Calculated properties

- chalcopyrite AgAlSe$_{2}$, +2% strain along the [001] axis, no transverse cell relaxation: r²SCAN theoretical direct band gap 1.721 eV [lab value: unstrained AgAlSe2 (I-42d): band gap 2.55 eV]
- rhombohedral MgHg$_{4}$S$_{4}$Se in R3m, (0001)-plane biaxial strain: +0.8%: r2SCAN+D3(BJ) theoretical direct band gap 0.210 eV
- In3Ga3S3Te2Se in P31m: HSE06+D3(BJ) theoretical direct band gap 1.034 eV
- wurtzite AlN in P6$_{3}$mc, under uniaxial strain of -1% in the [0001] direction: HSE06 theoretical direct band gap 5.621 eV [lab value: unstrained AlN (hexagonal, P63mc): band gap 6.28 eV (0 K)]
- monoclinic ordered Mg$_{0.6}$Cd$_{0.4}$O in C2/m, keeping the Mg$_{3}$Zn$_{2}$O$_{5}$ lattice: HSE06 theoretical direct band gap 4.115 eV
- Cs2KRbCa4Sb4 in I4mm: HSE06 theoretical direct band gap 2.244 eV
- rhombohedral PbSnTe$_{2}$ in R3m, under uniaxial strain of -2.4% in the [1$\bar{1}$00] direction: HSE06 theoretical direct band gap 1.330 eV, energy relative to the unstrained structure 2.354 meV/atom, uniaxial tensile stress (negative in compression) -0.888 GPa
- monoclinic Sn$_{2}$O$_{3}$ in P2$_{1}$/c, (001)-plane biaxial strain: -1.5%: HSE06 theoretical direct band gap 2.320 eV
- cubic Na$_{3}$TeF in Pm$\bar{3}$m, under uniaxial strain of +2.4% in the [111] direction: r2SCAN+D4 theoretical direct band gap 3.240 eV
- monoclinic SnBrI$_{3}$ in P2$_{1}$, under 3 GPa pressure: HSE06+D3(BJ) (remark: doubtful) theoretical direct band gap 2.229 eV
- Mg4Bi2AsPO12 in Amm2: M06-SX theoretical direct band gap 5.352 eV
- Cd4MgS3Te2 in R3m: TASK theoretical direct band gap 1.316 eV
- tetragonal SnSi$_{2}$ in I4$_{1}$/amd, -2.25% (001) biaxial strain, out-of-plane dimension fixed: r2SCANh (remark: doubtful) theoretical direct band gap 0.717 eV
- tetragonal AgZn$_{2}$AlS$_{4}$ in I$\bar{4}$2m: mBJ theoretical direct band gap 3.210 eV
- orthorhombic ordered Al$_{0.8}$Ga$_{0.2}$N in Immm, -3.6% (001) biaxial strain, out-of-plane dimension fixed: r²SCAN theoretical direct band gap 4.148 eV
- KLa2NbO6 in C2/m: optB88-vdW theoretical direct band gap 3.825 eV